V2BS in P63/mmc was studied in DFT-r2SCAN, where its calculated bandgap energy equals 0.00 eV.
Within DFT-PBEsol, Re6NdSi2 in I4/mmm, no. 139 (remark: 4f levels left out) is found to have a calculated bandgap energy of 0.00 eV.
Rb2ZrS2F2 in C2/m (start: r²SCAN) was studied in GW (G₀W₀@r2SCAN), where its calculated bandgap energy equals 3.61 eV.
Within DFT-HSE06, Ca2RhH7 in Fm-3m is found to have a calculated bandgap energy of 1.73 eV.
Within DFT-HSE06, reidite-type hafnium(IV) silicate is found to have a calculated bandgap energy of 6.73 eV. In experiments on HfSiO4 (amorphous), the band gap is 6.0 eV.
SrGeB2O6 in P1, no. 1 was studied in DFT-r2SCAN, where its calculated bandgap energy equals 5.21 eV.
Within vdW-DF3-opt2, beta-indium(II) selenide is found to have a calculated bandgap energy of 0.21 eV. When it is measured, the band gap is 1.34 eV (as the energy of the lowest free exciton, at 17 K, by optical absorption, on a single crystal).
Within evGW0, caesium auride (CsAu) in Pm-3m, no. 221 is found to have a calculated bandgap energy of 2.34 eV. Experimentally, it has an optical gap of 2.6 eV (optical absorption).